First-principles data

MoCl2 (molybdenum dichloride) (I4/mmm, No. 139) by r2SCAN+U+rVV10 -> largest atomic moment 2.56 μB, magnetisation 0.00 T
Li10Cr2N7 (R-3) by r2SCAN -> largest atomic moment 0.46 μB, magnetisation 0.06 T, size of the spin polarisation at Fermi level 100 %, lead of parallel spins over the best other order 5 meV per magnetic atom
Mn2FeOF5 (Cm, No. 8) by r2SCAN+rVV10 -> largest atomic moment 3.94 μB, magnetisation 0.56 T, lead of parallel spins over the best other order -253 meV per magnetic atom
KFe2S2 (I4/mmm, No. 139) by r2SCAN+rVV10 -> largest atomic moment 2.95 μB, magnetisation 0.00 T, lead of parallel spins over the best other order -76 meV per magnetic atom
BaCuGe2O6 (Ama2) by r2SCAN -> largest atomic moment 0.68 μB, magnetisation 0.00 T, lead of parallel spins over the best other order -11 meV per magnetic atom
Mg5Ni2Fe5O7 (P4/mmm) by r2SCAN (remark: the magnetic order is undecided) -> largest atomic moment 3.32 μB, magnetisation 1.09 T, size of the spin polarisation at Fermi level 79 %, lead of parallel spins over the best other order 0.0 meV per magnetic atom
KFeO2 (I-42d) by HSE06 -> largest atomic moment 3.72 μB, magnetisation 0.00 T, lead of parallel spins over the best other order -305 meV per magnetic atom [measured: KFeO2 (Pbca): ordered moment 3.91 μB (for Fe, neutron powder diffraction)]
YNb2Os3 (P4/mmm) by r2SCAN -> largest atomic moment 0.23 μB, magnetisation 0.00 T, size of the spin polarisation at Fermi level 0.0 %, lead of parallel spins over the best other order -11 meV per magnetic atom
NiMnRh2O6 (R3, No. 146) by r2SCAN+U (remark: the magnetic order is undecided) -> largest atomic moment 2.91 μB, magnetisation 0.58 T, lead of parallel spins over the best other order 0.0 meV per magnetic atom
YMnCo4 (F-43m, No. 216) by r2SCAN -> largest atomic moment 3.95 μB, magnetisation 1.40 T, size of the spin polarisation at Fermi level 77 %, lead of parallel spins over the best other order 99.2 meV per magnetic atom
Mn2SiO4 (manganese(II) orthosilicate) (P-42m, No. 111) by r2SCAN -> largest atomic moment 3.97 μB, magnetisation 0.00 T, lead of parallel spins over the best other order -113 meV per magnetic atom [measured: Mn2SiO4 (tephroite, Pnma): ordered moment 4.33 μB (single crystal, for Mn, 20 K, M2 site, antiferromagnetic component, in applied magnetic field, polarized neutron diffraction)]
CsCoO2 (F-43m, No. 216) by r2SCAN+U -> largest atomic moment 2.92 μB, magnetisation 0.15 T, lead of parallel spins over the best other order -277 meV per magnetic atom [measured: CsCoO2 (Cmce): ordered moment 2.628 μB (for Co, 300 K, neutron powder diffraction)]